Simulation summary

compound; symmetry; case; theory; remark; net spin moment [μ_B/atom]; observed
Mn₂Pb₂S₃Te; Pm, No. 6; -; r2SCAN; not the ground state; 1.2; -
EuOH; R3̄m, No. 166; -; r2SCAN; -; 2.0; -
Pd₇NiFe; Fmm2, No. 42; -; r2SCAN+rVV10; -; 0.7; -
B2 NiMn; Pm-3m; -0.8% uniaxial strain along [110]; HSEsol; -; 2.5; -
CsRhF6; R-3; -; GAM; -; 0.2; -
pyrophanite (MnTiO3); R-3; -; vdW-DF2; -; 0.0; -
Al₃VZr₂; R3̄m, No. 166; -2.4% [0001] uniaxial strain; PBEsol; -; 0.0; -
Mg₄Co₂Fe; I4/mmm, No. 139; in the FeCo₂Al₄ lattice; BEEF-vdW; -; 0.4; -
InVSbF₆; P3, No. 143; +1% equibiaxial strain in (0001); LDA+U; -; 0.3; -
CsCl-type FeV; -; -; AM05; -; 0.4; saturation moment per atom = 0.49 μB (CuZn type, 0 K, ordered state)
WCr₃Sb₈; P422, No. 89; -2.4% equibiaxial strain in (110); r2SCAN; -; 0.8; -
SnZnNiCo; I4̄m2, No. 119; in the CoNiZnGe lattice; LDA; -; 0.0; -
PdCo₂FeN; P4/mmm, No. 123; -; r2SCAN; -; 1.3; -
FeRhCu4; Amm2; -; PBEsol; -; 0.5; -
Ti2Cu3Ga; R-3m; -; HSE06; -; 0.5; -
VWS₂Se₂; P3m1, No. 156; -; LDA (VWN); -; 0.1; -
Ga₂FeO₄; P3̄m1, No. 164; -; vdW-DF2; -; 0.6; -
GaCo₄Y; F4̄3m, No. 216; -; HSE06; -; 1.2; GaCo4Y (alloy, P6/mmm): saturation moment per atom = 0.7167 μB (4 K, magnetisation to 9 T)
Pd₂Au₃Ni₃; C222, No. 21; -; HISS; -; 0.4; -
CuAuCo; P3m1, No. 156; +3% equibiaxial strain in (112̄0); LDA; -; 0.5; -
Cs2SrMnI4Br2; I4/mmm; -; HSE06; -; 0.5; -
Co₄S₃OCl₄; P3m1, No. 156; in the Ir₄S₃OCl₄ lattice; rVV10; -; 0.0; -
TiAlO3; R-3; -; SOGGA; -; 0.2; -
CoFeSi₂; C2/m, No. 12; -; LDA; -; 0.2; -
stannite SnCoAg₂S₄; -; -0.8% equibiaxial strain in (100); r2SCAN+rVV10; -; 0.0; -
orthorhombic copper germanate; Pmma, No. 51; +0.5% equibiaxial strain in (001); r2SCAN+D3(BJ); not the ground state; 0.2; -
MnCd₂Se₃; P6₃mc, No. 186; -; HSE06; not the ground state; 0.8; -
Mn₃CrHf₂; R3̄m, No. 166; +1.5% uniaxial deformation along [11̄00], cell otherwise fixed; PBEsol; -; 0.3; -
MgV2Cl6; C2/m; -; LDA; not the ground state; 0.7; -
AlNi₂AgO₄; I4̄2m, No. 121; +2.4% equibiaxial strain in (110); PBEsol+U; -; 0.5; -
CuDyP₂; I4̄m2, No. 119; -; PBEsol; -; 1.2; -
CrHfAs2; P-3m1; -1% biaxial strain in the (0001) plane; PBEsol; -; 0.0; -